Calculated properties

MgO7Zn6 (R3m) (+3% (0001) biaxial strain, out-of-plane dimension fixed) was studied in PBEsol, where its electron effective mass m* equals 0.14 m_e.
A two-dimensional crystal of ordered In0.5Ga0.5S was studied in LDA (remark: doubtful), where its harmonic average of the effective mass of holes over crystal directions equals 4.140 m_e.
Within PBE, Cs2CuInBr6 (Fm-3m) (at 1.5 GPa) is found to have a V/N of 30.9 Å³ per atom.
Within r²SCAN, Cu2NiZn (P4/mmm) (-3% [001] uniaxial strain) is found to have a V/N of 11.4 Å³ per atom. In the lab, unstrained Cu2NiZn (P4/mmm) shows a volume of 12.01 Å³/atom (diffraction).
Within r²SCAN, Ba3Al2Sn2 (Immm) (+1.6% biaxial strain in the (001) plane) is found to have an a-axis lattice constant of 4.685 Å, a unit-cell edge length b of 5.364 Å, a c-axis length of 20.52 Å, a volumetric mass density of 4.530 g cm⁻³, an average nearest-neighbor distance of 3.102 Å and a d_min(Al–first shell) of 2.541 Å. As measured, Ba3Al2Sn2 (Immm) has a = 4.594, b = 5.23, c = 20.634 Å (diffraction, on the paper's own axes).
Within PBEsol, CMoN3TaV2 (P3m1) is found to have a density of states at the Fermi level of 0.263 states/eV per atom.
YAlO3 (Pnma) was studied in PBE0@PBE, where its computed band-gap energy equals 8.44 eV.
Nb (2 GPa) was studied in r²SCAN, where its electronic density of states near the Fermi level (within about 0.2 eV) equals 1.454 states/eV per atom and its mean Fermi speed equals 5.826 10⁵ m/s.
Zr3Si3N8 (R3) was studied in PBEsol, where its elastic Debye temperature θ_D equals 571.1 K.
A two-dimensional crystal of BiSbSe4Sn was studied in PBEsol (remark: doubtful), where its valence band maximum below the vacuum level equals 5.47 eV.
Within HSE06, a two-dimensional crystal of Br3ClCr2I2 (both in-plane lattice constants changed by +0.5%) is found to have a computed band-gap energy of 2.58 eV.
Within LAK, cubic CaO3Sn (2.5 GPa) is found to have a V/N of 12.9 Å³ per atom. Experiment gives CaO3Sn (Pm-3m) at ambient pressure a volume of 10.97 Å³/atom (diffraction).
Within r²SCAN, a sheet of YCl is found to have an electronic density of states near the Fermi level (within about 0.2 eV) of 1.620 states/eV per atom.
Within PBEsol, STeW (R3m) (+0.5% isotropic strain within the (0001) plane) is found to have a computed minimum direct energy gap of 1.412 eV.
Within rVV10, CaCdFP (P4/nmm) is found to have a stiffness matrix element C33 of 78.64 GPa, a stiffness matrix element C44 of 17.22 GPa, a Poisson's ratio from the Hill-averaged bulk and shear moduli of 0.320, an isotropic aggregate V_P of 4.518 km s⁻¹, a shear sound speed (polycrystalline) of 2.325 km s⁻¹ and an elastic Debye temperature θ_D of 291.5 K.
Within LDA, a two-dimensional crystal of Bi3InTe6 (remark: doubtful) is found to have a conduction band minimum below the vacuum level of 5.11 eV.